{"compound": "titanium vanadium nitride (Ti₃V₃N)", "space_group": "Fd3̄m", "method": "DFT-r2SCAN", "volume [Å³ per atom]": 13}
{"compound": "hafnium selenide (Hf₂Se)", "space_group": "P6₃/mmc", "system": "(0001) slab", "method": "the study of adsorption in BEEF-vdW (on RPBE's structures)", "σ_BEEF-vdW(ΔE_ads(H)) [eV]": 0.07}
{"compound": "C15 ZrW₂", "method": "DFT-PBEsol", "volume [Å³ per atom]": 18, "measured": "volume 18.51 Å³/atom (diffraction)"}
{"compound": "yttrium scandium oxide (Y₃ScO₆)", "space_group": "R3̄", "method": "DFT-HSE06", "volume [Å³ per atom]": 14}
{"compound": "magnesium hafnium oxide (MgHfO₃)", "space_group": "R3̄", "system": "(101̄4) slab", "method": "r2SCAN+rVV10", "surface formation energy [J/m2]": 1.4}
{"compound": "titanium oxide (Ti₁₁O₁₈)", "space_group": "P1", "method": "DFT-r2SCAN", "volume [Å³ per atom]": 11}
{"compound": "yttrium telluride (Y₃Te₄)", "space_group": "Pbam", "system": "(110) slab", "method": "DFT-r2SCAN", "r2SCAN energy change on adsorption of CH₄ without dissociation [eV]": -0.24}
{"compound": "intermetallic Ba₂Pd₅Au₁₂", "space_group": "R3̄m", "system": "Heᵢ defect", "method": "DFT-r2SCAN", "interstitial helium binding energy [eV]": -0.94, "effective volume of one added helium atom [Å^3]": 5.1, "change in the cell's net magnetic moment due to a single helium interstitial [μ_B]": 0.00}
{"compound": "Ti₂GeC MAX phase(101̄0) surface", "method": "RPBE", "E_ads(H) from RPBE [eV]": 0.18, "RPBE adsorption energy of OH [eV]": -0.824, "ΔE(*H) − ΔE(*OH) (GGA-RPBE) [eV]": 1.00}
{"compound": "zirconium copper antimonide (Zr₅CuSb₃)", "space_group": "P6₃/mcm", "system": "(101̄0) slab", "method": "RPBE", "remark": "on (10−10), with the saddle 0.04 eV below the gas", "RPBE energy barrier for dissociative chemisorption of H₂(g) [eV]": 0.00}
{"compound": "intermetallic Sc₂TiNi₃", "space_group": "Immm", "method": "DFT-r2SCAN", "particle elongation (Gibbs–Wulff construction)": 1.06, "particle flatness (Wulff model)": 1.28, "dominant facet family's share of the equilibrium crystal shape (ECS) area [%]": 43, "mean specific surface energy of the Wulff polyhedron [J/m2]": 1.60, "formation energy of a 5 nm nanoparticle [eV/atom]": -0.258, "equilibrium morphology sphericity": 0.91}
{"compound": "rhombohedral perovskite LaGaO₃", "system": "v_La⁰ defect", "method": "DFT-r2SCAN", "net moment change per monovacancy (ΔM_vac) [μ_B]": 1}